Simulation summary

Cd2VO3(PO4) (P21, no. 4); DFT (r2SCAN); ρ 4.82 g/cm^3; decomposition energy ΔE_d (compound minus competing phases) -10 meV/atom; atomisation energy per atom 4.88 eV/atom
Mn3Fe (P4/mmm, no. 123), (311) surface; DFT (r2SCAN); work function 4.05 eV
Sr2TiVN4 (P4mm, no. 99), double counting: fixed, bands: r2scan, kelvin: 600; r2SCAN+DMFT at 600 K with a fixed double counting; magnetic-ion share of the DMFT DOS at the gap edge where that share is smaller (0 if gapless or if a wide band sets the gap) 0.00 %
AlSbO3S (C2, no. 5); r2SCAN+rVV10; calculated energy band gap 1.84 eV
RuTaO5 (Cc, no. 9); r2SCAN+rVV10; mean atomic volume 11.2 A^3/atom
chalcopyrite ZnGeSb2; DFT (r2SCAN); ρ 5.56 g/cm^3; decomposition energy ΔE_d (compound minus competing phases) 16 meV/atom; atomisation energy per atom 2.65 eV/atom
Mo4C (Pmn21, no. 31); DFT (r2SCAN); mean atomic volume 13.8 A^3/atom
Li2LaV2O6 (P4/mmm, no. 123); DFT (r2SCAN); elastic shear modulus 98 GPa; Young's modulus 249 GPa
HgCrO4 (P21/c); hybrid DFT (HSE06); calculated energy band gap 3.00 eV
CuInO(AsO4) (P-1, no. 2); r2SCAN+rVV10; net spin moment 0.00 μB/atom
Cs10MoAs14O3SI2 (P1, no. 1); hybrid DFT (HSE06); calculated energy band gap 1.29 eV
Mn2Ga3 (P4/mmm, no. 123), (102) surface; DFT (r2SCAN); work function 4.44 eV
Ca2Mg7Tc(CN2)10 (P-3m1, no. 164), double counting: fixed, bands: r2scan, kelvin: 600; r2SCAN+DMFT at 600 K with a fixed double counting, paramagnetic; gap in the paramagnetic DMFT spectral function 0.0 eV; largest screened local moment along one axis from paramagnetic DMFT 0.66 Bohr magnetons
AlSi2C2N (Cmc21, no. 36); r2SCAN+rVV10; incompressibility 223 GPa
BaSrAg2Bi2 (Pnnm, no. 58), (201) surface; r2SCAN+rVV10; E_surf 0.71 J/m²
In5BiSe (P321); r2SCAN+rVV10; net spin moment 0.00 μB/atom
SnGeS3 (P21/m); hybrid DFT (HSE06); calculated energy band gap 1.37 eV; vs measured: SnGeS3 (P21/c): band gap = 2.23 eV
V3ZnN (R-3m, no. 166), (10-11) surface; DFT (r2SCAN); E_surf 1.89 J/m²
Zr2OSe3 (P-3m1); r2SCAN+rVV10; formation enthalpy -2.10 eV/atom
stannous nitride (Sn3N2) (P-3m1, no. 164); r2SCAN+rVV10; net spin moment 0.00 μB/atom
ZnFe2S4 (Ama2); hybrid DFT (HSE06); calculated smallest direct gap 1.62 eV
La3V4Fe3 (P63/mmc, no. 194); DFT (r2SCAN); formation enthalpy 0.23 eV/atom
KAg2NbSe4 (Ama2, no. 40); HSEsol; mean atomic volume 29.4 A^3/atom
antiperovskite FeCo3N; DFT (r2SCAN); formation enthalpy -0.01 eV/atom